Calculated properties

compound & symmetry & system & method & remark & result & experiment \\
\hline
tetragonal Na5PS & P4/mmm & - & DFT-PBEsol & doubtful & mean electronic dielectric constant ε_∞ 6.258; static refractive index n(0) averaged over directions 2.502 & - \\
orthorhombic AlN6Sc5 & Pmmm & - & AM05 & doubtful: it includes the strain energy of another functional's geometry & E_f -2.02 eV per atom & - \\
tetragonal AgCd2Pt & P4/mmm & - & WC & - & V/N 17.3 Å3/atom & - \\
rhombohedral Au3Ba & R-3m & - & PET-OMat-S (machine-learned potential) & - & lowest Γ-point phonon frequency excluding acoustic modes (imaginary reported as negative) 31.28 cm⁻¹ & - \\
K2LiSb & F-43m & - & DFT-PBEsol & without LO-TO splitting & ω_max(Γ) 206 cm⁻¹ & - \\
tetragonal ordered Ta0.5Nb0.5Ru2Rh & P4/mmm & - & DFT-HSE06 & - & density of states within about 0.2 eV of the Fermi energy 0.769 states/eV per atom & - \\
tetragonal FGaMoO4 & P4/nmm & under 12 GPa & DFT-r2SCAN & - & lowest Γ-point phonon frequency excluding acoustic modes (imaginary reported as negative) -158.8 cm⁻¹ & - \\
tetragonal Br6SeTl2 & I4/m & - & DFT-r2SCAN & - & average electron effective mass 0.48 m0 & - \\
orthorhombic ordered BeCdS0.5Te1.5 & Pmm2 & - & DFT-r2SCAN & - & V/N 26.1 Å3/atom & - \\
orthorhombic FHS & P212121 & - & HSE06+D3 & doubtful: two programs disagree under rVV10 & b 6.096 angstrom & - \\
rhombohedral Pd2PtTe6 & R-3 & - & DFT-PBEsol & - & V/N 24.0 Å3/atom & - \\
tetragonal magnesium molybdate & I41/amd & - & DFT-PBEsol & - & mean electronic dielectric constant ε_∞ 3.614; static refractive index n(0) averaged over directions 1.901; birefringence (n_e − n_o) 0.047 & MgMoO4 (C2/m): refractive index 1.83 (powder, at 589 nm, middle principal value, grain immersion in white light) \\
tetragonal CuMoTi & P4/nmm & -1.5% isotropic strain within the (100) plane & DFT-HSE06 & - & density of states within about 0.2 eV of the Fermi energy 0.374 states/eV per atom & - \\
monoclinic C2TaZr2 & C2/c & - & OFR2 & - & density of states within about 0.2 eV of the Fermi energy 0.387 states/eV per atom & - \\
rhombohedral CaCd2Te5Zn2 & R3m & uniaxial strain ε = -1.5% along [0001] & PET-MAD-S 1.6 (machine-learned potential) & without LO-TO splitting & ω_max(Γ) 233 cm⁻¹ & - \\
monoclinic AuPd4Sn & C2/m & - & DFT-r2SCAN & - & cell parameter a 8.861 angstrom; b 3.941 angstrom; length of lattice vector c 5.812 angstrom; D_calc 12.76 g cm⁻³; average nearest-neighbor distance 2.792 angstrom; conventional unit-cell parameter β 108.0 ° & - \\